A neutral Ti vacancy (site 1 of 2) in HfWTi2O8 in Cmm2 (24-atom cell, from the pure elements) was studied in DFT-PBEsol, where its formation energy equals 3.79 eV.

the Al2 Ni1 Ru1 (110) surface in P4/mmm, tetragonal (t_film = 6.3 Å) was studied in DFT-PBEsol, where its surface energy σ equals 2.18 J/m^2.

A substitutional Cu impurity at the Zn site (Cu_Zn) in wurtzite ZnSe in P6_3mc, hexagonal (5.56% Cu doping, +2% biaxial strain in the (0001) plane) was studied in DFT-PBEsol, where its lattice constant a equals 4.059 Å, its lattice constant c equals 6.444 Å, its mean dopant-site bond length (CN = 4) equals 2.410 Å and its volumetric strain based on volume per atom equals -0.340 %.

the β-SrSi2 (100) surface (t_film = 8.8 Å) was studied in rev-vdW-DF2, where its calculated bandgap energy equals 0.00 eV. Measurements on bulk SrSi2 (P4332) find a band gap of 0.04 eV (polycrystal, electrical transport).

Within WC, the fcc Th (110) surface (t_film = 8.8 Å) is found to have a DOS within ~0.2 eV of E_F of 1.584 states/eV per atom.

the Cu2 Mn1 Sn1 (001) surface in Cmcm, orthorhombic (t_film = 8.6 Å) was studied in DFT-PBEsol, where its mean nearest-neighbor separation equals 2.611 Å, its height difference between the highest and lowest nuclei in the film equals 6.779 Å and its minimum nearest-neighbour distance equals 2.564 Å.

Within SevenNet-l3i5 (machine-learned potential), a neutral S-on-Se antisite (S_Se) (site 2 of 2) in ordered ZnS0.6Se0.4 in Cm, monoclinic (30-atom cell, chemical potentials of the pure elements) is found to have a formation energy of -0.24 eV.

the C1 Hf1 N1 Ti1 (11-20) surface in R3m, rhombohedral (t_film = 7.8 Å) was studied in PET-MAD-S 1.6 (machine-learned potential), where its surface energy σ equals 3.55 J/m^2.

A neutral vacancy on the S sublattice (V_S) (site 1 of 3) in Mo2 S3 Se3 W1 in Cm, monoclinic (periodic cell with 27 atoms) was studied in r2SCAN+rVV10, where its calculated largest gap near E_F equals 0.458 eV and its calculated ε(lowest unoccupied) − ε(highest occupied) equals 0.458 eV.

Within DFT-PBEsol, ordered AlAs0.5P0.5 in P4/mmm, tetragonal is found to have an average volume per atom of 17.0 A^3/atom.

Within PBE+D3(BJ), a neutral vacancy on the Se sublattice (V_Se) (site 4 of 5) in Ga3 In5 S3 Se5 in P1, triclinic (32-atom cell, chemical potentials of the pure elements) is found to have a formation energy of 2.48 eV.

the ilmenite LiNbO3 (0001) surface (t_film = 14.2 Å) was studied in DFT-PBEsol, where its surface energy σ equals 0.28 J/m^2.

In2AlGaO6 in Cm was studied in DFT-PBEsol (remark: doubtful), where its hole eff. mass (directional harmonic avg.) equals 8.739 m₀.

Bi2Te2Se in P2/m was studied in HSE06@PBE, where its calculated bandgap energy equals 0.64 eV. As measured, Bi2Te2Se (R-3m) has a band gap of 0.3 eV.

A substitutional Gd impurity at the La site (Gd_La) in CsCl-type LaZn (site fraction 1/16) was studied in DFT-PBE, where its lattice constant a equals 3.754 Å, its mean dopant-site bond length (CN = 8) equals 3.198 Å and its volumetric strain based on volume per atom equals -0.707 %.

Within DFT-PBE, Ge3 N8 Si2 Sn1 in R-3m, rhombohedral is found to have a calculated bandgap energy of 1.27 eV.

Within SevenNet-l3i5 (machine-learned potential), the body-centered cubic Sr (110) surface (t_film = 16.5 Å) is found to have a surface energy σ of 0.14 J/m^2.

rock-salt BaSe in Fm-3m, cubic was studied in r2SCAN+D3(BJ), where its ΔE_f equals -2.38 eV per atom. Measurements on it find a formation enthalpy of -89 kcal/mol (298.15 K).

A neutral native In interstitial (In_i) in ordered Ga0.5In0.5N in P3m1, trigonal (36-atom cell, chemical potentials of the pure elements) was studied in DFT-PBEsol, where its formation energy equals 7.15 eV.

the Co1 Rh1 (11-20) surface in P-6m2, hexagonal (t_film = 5.2 Å) was studied in DFT-PBEsol, where its surface energy σ equals 2.77 J/m^2.

An atomically thin sheet of S1 Se1 V1 in P3m1, trigonal (3 layers thick) was studied in RPBE, where its WF equals 4.80 eV.

Within r2SCAN+D3(BJ), an atomically thin sheet of Ca1 Cl6 Mg2 in C2/m, monoclinic (1-layer) is found to have an EA of 2.40 eV.

the ordered Sn0.5Ge0.5O2 (010) surface in P2_1/c, monoclinic (t_film = 9.9 Å) was studied in DFT-PBE, where its ionization potential equals 7.56 eV.

Within PBE+D3(BJ), the GaSb-I (110) surface (t_film = 6.6 Å) is found to have an EA of 4.48 eV. As measured, it has an electron affinity of 4.06 eV (single crystal, (110) face, photoelectric threshold minus gap).

Within DFT-PBEsol, Co2 Nb1 Ti1 in P4/mmm, tetragonal is found to have a lattice constant a of 4.227 Å, a lattice constant c of 2.997 Å, a calculated density of 8.022 g/cc, a mean nearest-neighbor separation of 2.591 Å and an average distance d_avg from Co to the 8 nearest atoms of 2.591 Å.

Within DFT-PBE, a substitutional As impurity at the Si site (As_Si) in B20 RuSi (site fraction 1/16) is found to have a lattice constant a of 4.749 Å, a mean dopant-site bond length (CN = 13) of 2.771 Å and a volumetric strain based on volume per atom of 0.962 %.

Within DFT (LDA), a neutral vacancy on the Si sublattice (V_Si) (site 3 of 4) in ordered Si0.5Ge0.375Sn0.125 in Pmm2, orthorhombic (32-atom cell, chemical potentials of the pure elements) (remark: doubtful) is found to have a formation energy of 2.57 eV.

Within optB88-vdW, the Li3 Sb1 (110) surface in Fm-3m, cubic (t_film = 4.6 Å) (remark: doubtful: it includes the strain energy of another functional's geometry) is found to have a surface energy σ of 0.60 J/m^2.

Within PET-OMAD-S (machine-learned potential), Al2 C1 S1 in R3m, rhombohedral is found to have a bulk modulus B_0 of 98 GPa.

A slab model of the (100) surface of Al1 Ga2 Ta1 (~8 Å thick) was studied in MS2, where its WF equals 4.49 eV.

Co1 Ni1 Si1 in F-43m, cubic was studied in MACE-MPA-0 (machine-learned potential), where its average volume per atom equals 13.1 A^3/atom.

Within DFT-PBEsol, a (10-10) film of Nb2C (about 8 Å thick, with Mo for the outermost Nb) is found to have a WF of 3.80 eV.